{"compound": "HfTi2ZrSe7Te", "system": "isolated sheet", "method": "DFT (PBEsol)", "energy of formation [eV/atom]": -1.1}
{"compound": "Mg7ZnS6SeTe", "space_group": "Cm", "method": "DFT (PBE)", "volume [Å³/atom]": 25}
{"compound": "Ti2VCN2", "space_group": "Immm, orthorhombic", "method": "PET-OMat-S (machine-learned potential)", "shear modulus (Hill average) [GPa]": 169.3, "Young's modulus (Hill average) [GPa]": 421.3, "Poisson's ratio (Hill average)": 0.244, "longitudinal speed of sound in a polycrystal [km/s]": 9.586, "transverse speed of sound in a polycrystal [km/s]": 5.578, "elastic Debye temperature [K]": 870.0}
{"compound": "CsCdBr3", "space_group": "P63/mmc", "system": "(10-10) surface, 19.8 Å film", "method": "r2SCAN meta-GGA", "calculated smallest direct gap [eV]": 3.656, "experiment": "bulk CsCdBr3 (P63/mmc): optical gap = 4.1 eV (experimental value quoted from earlier work)"}
{"compound": "Fe2NiO3", "space_group": "I4/mmm", "system": "(001) surface, 6.5 Å film", "method": "DFT (PBE)", "spin polarisation near the Fermi level [%]": -92.72, "largest spin moment on one atom [μB]": 3.449}
{"compound": "Zr2CN", "space_group": "Pmmm, orthorhombic", "system": "sulfur incorporated on the nitrogen sublattice (SN), +3% biaxial strain in the (100) plane (cubic {110}), 1 in 8 substituted", "method": "DFT (PBEsol)", "lattice constant a [Å]": 3.254, "lattice constant b [Å]": 3.358, "lattice constant c [Å]": 4.751, "mean distance from the doped site to its 6 nearest neighbours [Å]": 2.505, "change in volume per atom [%]": 1.291}
{"compound": "HfWO4", "space_group": "Cmmm, orthorhombic", "system": "indium incorporated on the tungsten sublattice (InW), on 1 of 4 sublattice sites", "method": "WC", "density of states within about 0.4 eV of the Fermi level [states/eV per atom]": 0.466}
{"compound": "Fe3Ni2", "space_group": "Fmmm, orthorhombic", "system": "(010) surface, 3.8 Å thick", "method": "DFT (PBE)", "calculated band gap [eV]": 0.0}
{"compound": "ScBiSb2Te6", "system": "neutral tellurium vacancy (VTe) (site 2 of 6) in a sheet, supercell size: 20 atoms, reference: pure elements", "method": "DFT (PBEsol)", "defect formation energy [eV]": 1.4}
{"compound": "InAlPSb", "space_group": "R3m, rhombohedral", "system": "(11-20) surface, 10.7 Å thick", "method": "r2SCAN meta-GGA", "electron affinity [eV]": 4.1}
{"compound": "wurtzite SiC", "system": "(10-10) surface, H-terminated 13.4 Å slab", "method": "DFT (PBE)", "electron affinity [eV]": 2.3}
{"compound": "TiSiC2", "space_group": "P63mc, hexagonal", "system": "hafnium incorporated on the titanium sublattice (HfTi), on 1 of 8 sublattice sites", "method": "DFT (PBEsol)", "calculated widest gap near the Fermi level [eV]": 1.054, "calculated gap between filled and empty levels [eV]": 1.054}
{"compound": "ThSiO4", "space_group": "I41/amd, tetragonal", "system": "yttrium incorporated on the thorium sublattice (YTh), on 1 of 8 sublattice sites", "method": "r2SCAN meta-GGA", "substitution energy [eV]": 3.7}
{"compound": "Ga6Se5S", "system": "isolated sheet", "method": "DFT (PBEsol)", "remark": "doubtful", "ionization energy [eV]": 6.0}
{"compound": "HfPtSi2", "space_group": "Pmc21, orthorhombic", "system": "(010) surface, 13.6 Å thick", "method": "DFT-LDA", "remark": "doubtful: it includes the strain energy of another functional's geometry", "surface energy [J/m2]": 2.8}
{"compound": "Mg4InSb", "space_group": "R-3m, rhombohedral", "method": "DFT-LDA", "density of states within about 0.4 eV of the Fermi level [states/eV per atom]": 0.192}
{"compound": "BaSi", "space_group": "Cmcm, orthorhombic", "system": "(001) surface, 10.2 Å thick", "method": "MACE-MPA-0 (machine-learned potential)", "surface energy [J/m2]": 0.5}
{"compound": "NbWSe2Te2", "space_group": "P-6m2, hexagonal", "system": "bromine incorporated on the selenium sublattice (BrSe), on 1 of 8 sublattice sites", "method": "DFT-LDA", "remark": "doubtful: it includes the strain energy of another functional's geometry", "substitution energy [eV]": 0.5}
{"compound": "LiC", "space_group": "Immm, orthorhombic", "system": "(010) surface, 4.8 Å thick", "method": "r2SCAN meta-GGA", "ionization energy [eV]": 6.2}
{"compound": "Sb", "system": "(0001) slab, roughly 7 angstroms thick", "method": "DFT (PBEsol)", "remark": "doubtful", "density of states within about 0.2 eV of the Fermi level [states/eV per atom]": 0.089}
{"compound": "chalcopyrite CuAlS2", "method": "DFT (PBE)", "volume [Å³/atom]": 19, "experiment": "volume = 18.38 Å³/atom (diffraction)"}
{"compound": "InAlS3", "space_group": "R3c, rhombohedral", "method": "PET-MAD-S 1.6 (machine-learned potential)", "volume [Å³/atom]": 20}
{"compound": "Ru3Ga", "space_group": "P63/mmc, hexagonal", "system": "(0001) surface, 4.3 Å thick", "method": "DFT (PBEsol)", "density of states within about 0.2 eV of the Fermi level [states/eV per atom]": 1.140}
{"compound": "romarchite (SnO)", "system": "isolated sheet, N = 2 layers", "method": "vdW-DF", "cleavage energy [J/m2]": 0.3}
{"compound": "Si2GeN4", "space_group": "P21/m, monoclinic", "system": "neutral silicon vacancy (VSi) (site 2 of 2), periodic cell with 28 atoms", "method": "r2SCAN meta-GGA", "mean outward shift of the defect site's first shell of neighbours [Å]": 0.092, "largest shift of a host atom [Å]": 0.284}
{"compound": "cubic Sc3In", "system": "(111) surface, 5.2 Å thick", "method": "PET-MAD-S 1.6 (machine-learned potential)", "surface energy [J/m2]": 1.3}
{"compound": "Mg6S2Se3Te", "space_group": "P3m1", "method": "PBE0@PBE", "calculated widest gap near the Fermi level [eV]": 2.928, "calculated gap between filled and empty levels [eV]": 2.928}
{"compound": "GaB4P5", "space_group": "Cm, monoclinic", "system": "neutral phosphorus vacancy (VP) (site 1 of 5), periodic cell with 30 atoms", "method": "HSE06 hybrid DFT", "remark": "doubtful", "net spin moment of the cell [μB]": 0.250, "largest spin moment on one atom [μB]": 0.180}
{"compound": "Sb2SeTe2", "space_group": "Cm", "system": "sheet, 1 layer", "method": "rev-vdW-DF2", "remark": "doubtful", "ionization energy [eV]": 5.4}
{"compound": "MgZn4S4Se", "space_group": "R3m, rhombohedral", "system": "(11-20) surface, 5.9 Å thick", "method": "PBEsol+D3", "electron affinity [eV]": 3.1}
{"compound": "YAuPb", "space_group": "F-43m, cubic", "system": "(110) surface, 9.5 Å thick", "method": "revPBE", "remark": "doubtful: it includes the strain energy of another functional's geometry", "surface energy [J/m2]": 0.9}
{"compound": "HfZrS2Se2", "space_group": "Cm, monoclinic", "method": "r2SCAN+D3(BJ)", "hole mass (harmonic mean over directions) [m_e]": 0.336}